First-principles data

Compound	Symmetry	Case	Functional	Remark	Work function [eV]	expt.
CoNiSi$_{4}$	-	(100)-oriented film, about 8 Å thick ({110} on the underlying cubic axes), with Ir for the outermost Co	DFT (LDA)	-	5.12	-
TaSiC2	R3m	(11-20) surface, 8.0 Å film	DFT (r2SCAN)	-	4.16	-
Co2ZrSi2	I4/mmm	(100) surface, 3.7 Å film	DFT (PBEsol)	-	4.71	-
SrAlGe	P-6m2	(11-20) surface, 10.7 Å film	PBEsol+SOC	-	3.66	-
tetragonal CaBe$_{2}$Ge$_{2}$(100)	#129	5.9 Å film	WC	-	4.09	-
orthorhombic TiPtSi(001)	#62	11.1 Å film	DFT (PBE)	-	4.23	-
fcc Pd(111)	-	4.5 Å film	WC	-	5.36	work function = 5.44 eV ((111) face)
Si$_{3}$C	-	(11$\bar{2}$0)-oriented film, about 8 Å thick	DFT (LDA)	-	4.83	-
ordered W$_{0.5}$Mo$_{0.5}$Si$_{2}$	-	(100)-oriented film, about 9 Å thick ({110} on the underlying tetragonal axes), with Ta for the outermost Mo	DFT (PBEsol)	-	4.20	-
YPtSb	F-43m	(110) surface, 11.5 Å film	DFT (r2SCAN)	-	3.61	-
trigonal BiSbTe(11$\bar{2}$0)	#156	4.4 Å film	DFT (PBEsol)	-	4.29	-
monoclinic Sn$_{2}$Sb$_{2}$SeTe$_{4}$(010)	#8	9.1 Å film	DFT (PBEsol)	-	4.51	-
WN	-	(10$\bar{1}$0)-oriented film, about 8 Å thick, with In for the outermost W	DFT (PBE)	-	3.67	-
hcp Cd(0001)	-	13.2 Å film	RPBE	-	3.53	Cd (P63/mmc): work function = 4.04 eV (mean of literature values)
delta-TiN(001)	-	8.4 Å film	DFT (PBE)	-	2.70	TiN (Fm-3m): work function = 4.7 eV
tetragonal NaFeAs(100)	#129	5.9 Å film	DFT (PBEsol)	doubtful	2.91	NaFeAs (P4/nmm): work function = 2.45 eV (on the (001) face, by laser photoemission, on a cleaved crystal)
trigonal HfZr$_{2}$N$_{3}$(10$\bar{1}$0)	#164	8.4 Å film	DFT (PBE)	-	3.77	-
rhombohedral ordered NiSe$_{0.5}$Te$_{0.5}$	#160	two-dimensional (2D) nanosheet, 1 layer	PBE+D3(BJ)	doubtful	4.96	-
marcasite-type RuTe$_{2}$(100)	-	5.3 Å film	rev-vdW-DF2	-	4.12	-
B2 RuZr(110)	-	9.1 Å film	DFT (PBEsol)	-	4.34	-
Ti3Sn	Cmcm	(001) surface, 9.5 Å film	DFT (PBE)	-	4.25	-
tetragonal CoPtNi(110)	#107	5.6 Å film	DFT (r2SCAN)	-	5.09	-
Cu3Au-type Pt$_{3}$Cd(111)	-	9.2 Å film	DFT (PBEsol)	-	5.13	-
monoclinic Ni$_{3}$P$_{2}$Cl$_{2}$(010)	#12	6.3 Å film	optB88-vdW	-	5.47	-
tetragonal Ni$_{3}$IrGe$_{2}$Si$_{2}$(100)	#107	11.6 Å film	DFT (r2SCAN)	-	4.83	-
monoclinic TiPdSi$_{2}$(010)	#11	5.3 Å film	DFT (PBE)	-	4.34	-
orthorhombic TaNb$_{2}$CN$_{2}$(001)	#71	14.0 Å film	DFT (r2SCAN)	-	3.25	-
monoclinic MnRhP$_{4}$(110)	#10	7.3 Å film	DFT (PBE)	doubtful	4.99	-
orthorhombic SrPb(010)	#63	12.2 Å film	DFT (PBE)	-	2.28	-
orthorhombic CdIn(010)	#65	18.9 Å film	DFT (PBEsol)	-	4.08	-
orthorhombic V$_{2}$Cl(001)	#21	11.5 Å film	DFT (PBE)	-	4.52	-
Si$_{3}$H	-	V$_{\mathrm{Si}}^{0}$ center (site 2 of 3) in a sheet, 32-atom cell	vdW-DF2	doubtful	4.96	-